Within r2SCAN+rVV10, KSnCl3 [P212121] is found to have a volume of 29.1 Å³ per atom.

Sc2OsGa [Fm-3m] was studied in DFT-r2SCAN, where its volume equals 17.3 Å³ per atom.

Within r2SCAN+U, GaVO4 [C2221] is found to have a volume of 18.1 Å³ per atom.

As measured, B2S3 (P21/c) has a volume of 20.04 Å³/atom (diffraction). Within optB86b-vdW, B2S3 [C2/m] is found to have a volume of 18.0 Å³ per atom.

Within DFT-r2SCAN, Ni2Cu5Sn6Sb2 [P-3m1] is found to have a volume of 18.9 Å³ per atom.

Ba16HgHf3O24 [P-1] was studied in r2SCAN0, where its volume equals 18.2 Å³ per atom.

CsZn3I7 [P3m1] was studied in r2SCAN+rVV10, where its volume equals 38.6 Å³ per atom.

Within DFT-r2SCAN, NaSr4O4F [I4/m] is found to have a volume of 16.7 Å³ per atom.